First-principles data

GaGePN4 [R3] by r²SCAN → enthalpy of formation -0.5 eV per atom
GeMoSi [I4mm] by r²SCAN → enthalpy of formation -0.3 eV per atom
Cd2GeP4Si [I-4] by r²SCAN → enthalpy of formation -0.2 eV per atom
Ag2LiO4P [Pmn21] by HSE → enthalpy of formation -1.6 eV per atom
SrMg(TeO3)2 [P21/c] by r²SCAN → enthalpy of formation -2.0 eV per atom
BiHf [P213] by r²SCAN → enthalpy of formation -0.2 eV per atom
YGa2 [P6/mmm] by r²SCAN → enthalpy of formation -0.8 eV per atom; vs experiment: formation enthalpy = -204 kJ/mol, or -0.706 eV per atom (give or take 0.024, by direct synthesis calorimetry)
CaLa4N4 [I4/m] by r²SCAN → enthalpy of formation -1.3 eV per atom